γ-AlH3: theory against experiment

### Volume
| source | value | notes |
|---|---|---|
| lab | 9.52 Å³/atom | 293 K, diffraction |
| DFT-HSE06 | 9.52 Å³/atom | calculated |
| PET-OMAD-S (machine-learned potential) | 9.532 Å³/atom | calculated |
| DFT-r2SCAN | 9.47 Å³/atom | calculated |
| PBEsol+D3(BJ) | 9.544 Å³/atom | calculated |
| RPBE | 10 Å³/atom | calculated |
| vdW-DF | 10.15 Å³/atom | calculated |
| revPBE+D3(BJ) | 8.913 Å³/atom | calculated |
| DFT-PBE | 9.817 Å³/atom | calculated |
| PET-OMat-S+D3(BJ) (machine-learned potential) | 9.299 Å³/atom | calculated |
| MACE-MPA-0 (machine-learned potential) | 9.892 Å³/atom | calculated |
| SevenNet-0 (machine-learned potential) | 9.8 Å³/atom | calculated |
| SevenNet-0+D3(BJ) (machine-learned potential) | 9.307 Å³/atom | calculated |
| DFT-PBEsol | 9.481 Å³/atom | calculated |

### Formation energy
| source | value | notes |
|---|---|---|
| lab | -7.1 kJ/mol, or -0.0184 eV/atom | formation enthalpy, powder, DSC |
| DFT-HSE06 | -0.033 eV/atom | calculated |
| DFT-r2SCAN | -0.054 eV/atom | calculated |
| DFT-PBEsol | -0.014 eV/atom | calculated |
| revPBE+D3(BJ) | 0.031 eV/atom | calculated |
| SevenNet-0+D3(BJ) (machine-learned potential) | -0.062 eV/atom | calculated |
| PET-OMAD-S (machine-learned potential) | -0.011 eV/atom | calculated |
| PBEsol+D3(BJ) | -0.049 eV/atom | calculated |